cuprite (Cu₂O) / hybrid DFT (HSE06) / lattice constant a 4.282 Å / density 6.054 g/cm³ / mean distance to the nearest neighbour 1.854 Å / shortest distance from O to its first shell of neighbours 1.854 Å / longest distance from O to its first shell of neighbours 1.854 Å; vs lab value: a = 4.263 Å, density = 6.1 g/cm³
monoclinic Y₂FeC₂ (C2/m), +1.5% biaxial strain in the (001) plane / DFT (PBEsol) / lattice constant a 10.93 Å / lattice constant b 5.045 Å / lattice constant c 6.553 Å / density 5.558 g/cm³ / mean distance to the nearest neighbour 2.070 Å / shortest distance from C to its first shell of neighbours 1.849 Å
InSe (C2/m), +2% uniaxial strain along [100] / HSE06+D3 / lattice constant a 11.75 Å / lattice constant b 4.075 Å / lattice constant c 4.938 Å / density 5.801 g/cm³ / mean distance to the nearest neighbour 2.672 Å / shortest distance from Se to its first shell of neighbours 2.672 Å; vs lab value: unstrained InSe (phase not stated): density = 5.55 g/cm³
cubic Ni₂SiO₄ (Fd3̄m), at 5 GPa / hybrid DFT (HSE06) / lattice constant a 7.991 Å / density 5.452 g/cm³ / mean distance to the nearest neighbour 1.761 Å / shortest distance from O to its first shell of neighbours 1.647 Å / longest distance from O to its first shell of neighbours 1.647 Å / change in volume -2.106 %; vs lab value: Ni2SiO4 (spinel, Fd-3m): a = 8.02 Å (high-pressure phase); Ni2SiO4 (γ (spinel), Fd-3m) at ambient pressure: density = 5.348 g/cm³ (296 K, X-ray diffraction)
orthorhombic RuCo₄Ni₃ (Pmm2) / DFT (PBEsol) / lattice constant a 2.490 Å / lattice constant b 3.494 Å / lattice constant c 9.886 Å / density 9.903 g/cm³ / mean distance to the nearest neighbour 2.435 Å
cubic Laves phase TiCr₂, -2.4% uniaxial strain along [111] / DFT (r2SCAN) / lattice constant a 6.792 Å / density 6.444 g/cm³ / mean distance to the nearest neighbour 2.509 Å / shortest distance from Cr to its first shell of neighbours 2.375 Å / longest distance from Cr to its first shell of neighbours 2.427 Å / mean transverse strain 0.830 %; vs lab value: unstrained TiCr2 (C15 Cu2Mg type, Fd-3m): a = 6.943 Å (low-temperature phase)
monoclinic La₄Zn₄Al₃In (Pm), -0.75% uniaxial strain along [100] / DFT (r2SCAN) / lattice constant a 7.693 Å / lattice constant b 4.702 Å / lattice constant c 7.830 Å / density 5.939 g/cm³ / mean distance to the nearest neighbour 2.846 Å / shortest distance from In to its first shell of neighbours 2.740 Å
triclinic Ca₂CrP₃ (P1̄) / DFT (r2SCAN) / lattice constant a 6.062 Å / lattice constant b 6.206 Å / lattice constant c 7.488 Å / density 3.042 g/cm³ / mean distance to the nearest neighbour 2.414 Å / shortest distance from Cr to its first shell of neighbours 2.178 Å
Co (Fm-3m), spins parallel / DFT (PBEsol) / lattice constant a 3.460 Å / density 9.448 g/cm³ / mean distance to the nearest neighbour 2.447 Å; vs lab value: Co (fcc, Fm-3m): a = 3.554 Å (powder, in Co-W compact annealed at 800 C, X-ray diffraction), density = 8.8 g/cm³ (298 K)
trigonal TaSn₄S₇Se₃ (P3m1) / r2SCAN+D3(BJ) / lattice constant a 3.648 Å / lattice constant c 30.11 Å / density 5.345 g/cm³ / mean distance to the nearest neighbour 2.577 Å
L21 Co₂FeSi / DFT (PBEsol) / lattice constant a 5.545 Å / density 7.863 g/cm³ / mean distance to the nearest neighbour 2.401 Å / shortest distance from Fe to its first shell of neighbours 2.401 Å / longest distance from Fe to its first shell of neighbours 2.401 Å; vs lab value: a = 5.64 Å (L2_1 Heusler, powder X-ray diffraction)
MgYPd5AsP (P4mm) / DFT (r2SCAN) / lattice constant a 4.142 Å / lattice constant c 8.587 Å / density 8.466 g/cm³ / mean distance to the nearest neighbour 2.558 Å